DFT results

## Al4Co5 in I4/mmm, no. 139, -4.5% equibiaxial strain in (001)
DFT-LDA results
net moment: 0.27 μB/atom

## L10 PtCo, biaxially strained by -2.25% in the (001) plane, cell otherwise fixed
WC results
net moment: 1.05 μB/atom
measured: unstrained PtCo (P4/mmm): net moment = 1.2 μB/atom

## Co16MoFe in C2/m, no. 12
HSE results
net moment: 1.88 μB/atom

## Sn2Fe2Ag4Se7S in Pm, no. 6, P = 2 GPa
HSE results
net moment: 0.00 μB/atom

## Ti2PtAl3 in P63/mmc, +1% biaxial strain in the (0001) plane
GGA-PBEsol results
remark: doubtful
net moment: 0.08 μB/atom

## VMnInF6 in P312, no. 149
WC results
net moment: 0.78 μB/atom

## AlFeCu2O4 in P312, no. 149
HSE results
net moment: 0.62 μB/atom

## Ni2PdCu3Fe6 in P4/mmm, no. 123, -2.25% equibiaxial strain in (001)
HSE results
net moment: 1.66 μB/atom

## MnRe2O8 (manganese(II) perrhenate) in P-3m1, no. 164
GGA-PBEsol results
remark: not the ground state
net moment: 0.45 μB/atom

## RuMn in Pm-3m, no. 221, at the lattice parameters of MnFe
DFT-LDA results
net moment: 1.26 μB/atom

## MnTiSb2 in P-3m1
GGA-PBEsol results
net moment: 0.81 μB/atom

## NiCoFe2Ge8 in Immm, no. 71
HSE results
net moment: 0.14 μB/atom

## NiCo5Ge3 in P63/mcm, at 6 GPa
DFT-LDA results
net moment: 0.07 μB/atom

## Mn2CdSSe2 in Imm2, no. 44
PBEsol+SOC results
remark: not the ground state
net moment: 1.67 μB/atom

## YTiF6 in Fm-3m, -1% biaxial strain in the (110) plane
HSE results
net moment: 0.12 μB/atom

## TiInTlKCl6 in R3, no. 146
GGA-PBEsol results
net moment: 0.10 μB/atom